DFT results

We ran rVV10 on cyanospinel potassium tetracyanomercurate and found that its V/N is 24 A^3/atom. Experimentally, it has a volume of 23.61 Å³/atom (diffraction).
We ran r²SCAN+D3 on diopside (calcium magnesium metasilicate) [C2/c] and found that its cell length a is 9.718 Å, its lattice constant b is 8.859 Å, its cell parameter along the c axis is 5.236 Å and its unit cell parameter beta is 105.78 deg. Measurements on it find a = 9.743, b = 8.923, c = 5.251 Å (on the paper's own axes).
When zircon-type europium orthovanadate is calculated with revPBE+D3, the spin moment of europium is 6.00 Bohr magnetons.
When NaB₁₅ [Imma] is calculated with DFT (r2SCAN), the V/N is 8 A^3/atom. Experimentally, it has a volume of 7.92 Å³/atom (diffraction).
When corundum-type V2O3 [R-3c] is calculated with optB86b-vdW, the elastic stiffness constant C33 is 357 GPa, the elastic stiffness constant C44 is 137 GPa and the elastic stiffness constant C66 is 85.6 GPa. In the lab, it shows a C33 of 336 GPa (high-temperature metallic phase, 273 K) and a C44 of 80 GPa (trigonal, single crystal, 293 K, ultrasonic).
When orthorhombic potassium thioantimonate is calculated with optB88-vdW, the computed E_gap is 2.0 eV.
We ran vdW-DF2 on cubic gadolinium oxide and found that its net spin moment is 0.0 μ_B/atom.
When cerium dialuminide [Fd3̄m] is calculated with revPBE+D3, the isotropic shear modulus is 53.9 GPa, the tensile modulus (isotropic) is 132 GPa, the isotropic Poisson's ratio is 0.224, the elastic stiffness constant C11 is 176 GPa, the elastic stiffness constant C12 is 31.7 GPa and the elastic stiffness constant C13 is 31.7 GPa. Experimentally, CeAl2 (Fd-3m) has a Poisson's ratio of 0.168.
When LiSAF (LiSAF) is calculated with PBE0, the computed lowest direct bandgap is 10.50 eV. Experimentally, LiSrAlF6 (P-31c) has an optical gap of 10.4 eV (optical absorption edge).
We ran HSEsol on cubic potassium niobate and found that its computed E_gap is 2.9 eV.
When rhombohedral cesium germanium bromide (geometry: r2SCAN-rVV10) is calculated with B3LYP, the computed E_gap is 2.0 eV.
We ran revTPSS on haydeeite (Cu₃Mg(OH)₆Cl₂) and found that its V/N is 11 A^3/atom. Measurements on it find a volume of 10.88 Å³/atom (293 K, diffraction).